Formula; Space group; System; Theory; Remark; Result; measured
orthorhombic Ni4Pd4CoFe3; #25; -; MACE-MPA-0 (machine-learned potential); -; cell volume per atom 12.9 A^3/atom; -
tetragonal ZrHfPb2O6; #99; +2% biaxial strain in the (100) plane; DFT (PBE); doubtful; hole eff. mass (directional harmonic avg.) 0.616 m_0; -
KLaRuO4; I4mm; +1.5% biaxial strain in the (001) plane; DFT (PBEsol); -; cell volume per atom 13.5 A^3/atom; -
trigonal Al2Ti8C3N3; #164; -; PW91; doubtful: the average over energy may be far from the value at the Fermi level itself, and can even change the other way; density of states N(E) averaged over approximately EF ± 0.4 eV 0.449 states/eV per atom; -
rhombohedral WSnAg2S6; #146; -; rev-vdW-DF2; doubtful: it includes the strain energy of another functional's geometry; formation enthalpy -0.31 eV per atom; -
PtPdSi2; Pmn21; at 3 GPa; MACE-MPA-0 (machine-learned potential); -; cell volume per atom 14.7 A^3/atom; -
Pb3ZnS2Te2; P4/mmm; -; MACE-MPA-0 (machine-learned potential); -; cell volume per atom 29.6 A^3/atom; -
orthorhombic ZrSiH3; #63; -; PW91; -; density of states N(E) averaged over approximately EF ± 0.2 eV 0.165 states/eV per atom; -
hexagonal CO2; #182; -; DFT (PBE); without LO-TO splitting; ω_max(Γ) 1307 cm⁻¹; CO2 (alpha-CO2 (cubic), Pa-3): highest zone-centre phonon 2344 cm⁻¹ (film, 65 K, infrared transmission spectroscopy)
hexagonal MnCsI3; #194; -; DFT (PBE); -; calculated Eg (direct) 1.889 eV; -
HfZrTiSiO8; P2; -2% biaxial strain in the (100) plane; DFT (r2SCAN); -; "distance from oxygen to the furthest atom in its first coordination sphere 2.355 Å; strain component in the direction normal to (100) 2.283 %"; -
tetragonal ZrCeBa2O6; #123; -; MACE-MPA-0 (machine-learned potential); -; cell volume per atom 16.7 A^3/atom; -
cubic TiHfLaLiO6; #216; at 10 GPa; DFT (PBE); -; cell volume per atom 12.1 A^3/atom; -
trigonal Ge3C; #156; -; DFT (PBE); without LO-TO splitting; ω_max(Γ) 597 cm⁻¹; -
tetragonal SrCaGe2O6; #123; -; WC; doubtful: it includes the strain energy of another functional's geometry; formation enthalpy -2.29 eV per atom; -
monoclinic LaBa2AsO6; #12; on the lattice of Ba2LaSbO6; DFT (PBEsol); doubtful; hole eff. mass (directional harmonic avg.) 1.593 m_0; -
tetragonal HfYN2; #123; on the lattice of LaHfN2; LDA (VWN); -; "density of states N(E) averaged over approximately EF ± 0.2 eV 0.240 states/eV per atom; average Fermi velocity 8.350 10⁵ m/s"; -
WMo; Amm2; -1.5% uniaxial strain along [010]; EAM (force field); -; "strain energy per atom 4.329 meV/atom; uniaxial stress (tension positive) -5.822 GPa"; -
ZrPtSi; F-43m; -0.5% biaxial strain in the (001) plane; DFT-LDA; -; min. optical phonon freq. at Γ (imag. as negative) 219.3 cm⁻¹; -
tetragonal TiO2; #122; on the lattice of SnO2; r2SCAN+D3(BJ)-ATM; -; "min. optical phonon freq. at Γ (imag. as negative) 55.57 cm⁻¹; average high-frequency dielectric constant 3.094; long-wavelength refractive index n∞ averaged over polarisation directions 1.759; linear birefringence (e-ray index minus o-ray index) -0.049"; "unstrained TiO2 (anatase, I41/amd): refractive index 2.55 (powder); unstrained TiO2 (rutile, P42/mnm): electronic permittivity 7, size of the birefringence 0.287 (at 589 nm)"
cubic CoSe2; -; -1% uniaxial strain along [111]; DFT (PBEsol); -; "lattice constant a 5.727 Å; density 7.668 g/cc; mean nearest-neighbor separation 2.362 Å; minimum first-shell coordination distance d_min of Se 2.358 Å; distance from selenium to the furthest atom in its first coordination sphere 2.567 Å; average strain perpendicular to the loading direction 0.283 %"; unstrained CoSe2 (Pa-3): a = 5.859 Å, density 7.1618 g/cm³ (300 K)
orthorhombic TiZnMnO4; #74; -1.5% uniaxial strain along [001]; rigid-ion Morse (force field); -; cell volume per atom 11.2 A^3/atom; -
tetragonal PtNiCo2Ge2Si2; #107; -; DFT (PBE); doubtful; density of states N(E) averaged over approximately EF ± 0.4 eV 0.536 states/eV per atom; -
trigonal Zn3CdS4; #156; +2% biaxial strain in the (0001) plane; DFT (PBEsol); -; "lattice constant a 3.931 Å; c 12.56 Å; density 4.313 g/cc; mean nearest-neighbor separation 2.349 Å; minimum first-shell coordination distance d_min of Cd 2.476 Å; distance from cadmium to the furthest atom in its first coordination sphere 2.511 Å"; -
tetragonal NbLaSe4; #88; -3% biaxial strain in the (001) plane, other dimensions held; PET-MAD-S 1.6 (machine-learned potential); -; "strain energy per atom 21.46 meV/atom; average in-plane normal stress (+ tensile, − compressive) -4.298 GPa"; -
monoclinic CuAgNaF4; #7; +4.5% shear strain between [010] and [001]; DFT-LDA; doubtful; "hole eff. mass (directional harmonic avg.) 5.438 m_0; largest local spin magnetic moment μ_spin 0.657 Bohr magnetons; strain energy per atom 1.478 meV/atom"; -
tetragonal PdCo2Fe; #99; +3.6% biaxial strain in the (110) plane; DFT (PBE); -; magnetization M 1.62 μ_B/atom; -
trigonal SnW3S4Te4; #156; -; r2SCAN+D3(BJ); -; formation enthalpy -0.34 eV per atom; -
Heusler AlFe2Mn; #225; on the lattice of MnFe2Si; DFT (PBEsol); doubtful; "density of states N(E) averaged over approximately EF ± 0.2 eV 0.435 states/eV per atom; near-EF spin polarization 83.88 %"; -
rhombohedral Ag2ClI; #166; -; GFN1-xTB (tight binding); -; "elastic stiffness constant C13 49.35 GPa; elastic stiffness constant C33 55.46 GPa; elastic stiffness constant C44 17.70 GPa; νH 0.397; polycrystalline longitudinal sound velocity 3.399 km s⁻¹; polycrystalline shear wave velocity 1.407 km s⁻¹"; -
wurtzite CdO; #186; +1% biaxial strain in the (0001) plane; DFT (PBEsol); -; "strain energy per atom 0.734 meV/atom; average in-plane normal stress (+ tensile, − compressive) 0.673 GPa"; -
face-centered cubic Nb; -; -; DFT (PBEsol); -; "density of states N(E) averaged over approximately EF ± 0.2 eV 1.500 states/eV per atom; average Fermi velocity 5.011 10⁵ m/s"; -